Formula & Space group & System & Theory & ΔHf [eV/atom] & measured \\
\hline
SrTi₂O₅ & #5 & - & DFT (r2SCAN) & -3.39 & - \\
Lu₂Pt & #62 & - & r2SCAN+rVV10 & -1.04 & - \\
Zn₂Si₂As₃P & #5 & - & DFT (r2SCAN) & -0.31 & - \\
Ti₄RuAg & #123 & - & DFT (r2SCAN) & -0.29 & - \\
Y₂MnCo₂ & #71 & - & DFT (r2SCAN) & -0.08 & - \\
Cu₂ZnSiTeSe₃ & #1 & - & HSE06+D3 & -0.43 & - \\
ZnAlAsS & #29 & - & hybrid DFT (HSE06) & -0.79 & - \\
MoCrB2 & I41md & - & DFT (r2SCAN) & -0.45 & - \\
Ac3N2 & R-3m & - & DFT (r2SCAN) & -1.00 & - \\
PdSn₂ & #58 & - & DFT (r2SCAN) & -0.30 & PdSn2 (I41/acd): formation enthalpy = -150 kJ/mol (at 300 K, by direct drop calorimetry) \\
Zr₁₂Si₄CO₃₂ & #1 & treated as non-magnetic & DFT (r2SCAN) & -3.34 & - \\
Na3Ir4Ge4 & I-43m & - & DFT (r2SCAN) & -0.37 & - \\